Simulation summary

compound & symmetry & case & method & result & measured \\
\hline
Pb2CdSe3 & P-3m1 & - & DFT (r2SCAN) & shear modulus (Hill average) 23.02 GPa; Young's modulus (Hill average) 60.88 GPa; elastic constant C11 84.43 GPa; elastic constant C12 43.74 GPa; elastic constant C13 43.75 GPa & - \\
wolframite-type ScTaO4 & P2/c & - & MACE-MPA-0 (machine-learned potential) & shear modulus (Hill average) 68.88 GPa; Young's modulus (Hill average) 181.7 GPa; Poisson's ratio (Hill average) 0.319; longitudinal speed of sound in a polycrystal 6.219 km/s; transverse speed of sound in a polycrystal 3.206 km/s; elastic Debye temperature 467.2 K & - \\
gallium phosphide & F-43m, #216 & constrained to the GaAs lattice & LAK & shear modulus (Hill average) 48.90 GPa; Young's modulus (Hill average) 108.1 GPa; elastic constant C11 97.49 GPa; elastic constant C12 19.73 GPa; elastic constant C44 56.99 GPa & unstrained GaP (F-43m): shear modulus = 55.3 GPa (isotropic average of measured elastic constants), Young's modulus = 140 GPa, C12 = 62.03 GPa; unstrained GaP (zinc blende, F-43m): C11 = 140.5 GPa (300 K); unstrained GaP (zincblende, F-43m): C44 = 70.3 GPa (300 K) \\
Ni$_3$Co$_4$Mn & P-4m2, #115 & - & MACE-MPA-0 (machine-learned potential) & shear modulus (Hill average) 100.6 GPa; Young's modulus (Hill average) 253.8 GPa; elastic constant C11 259.6 GPa; elastic constant C12 129.4 GPa; elastic constant C13 137.6 GPa; elastic constant C33 273.5 GPa & - \\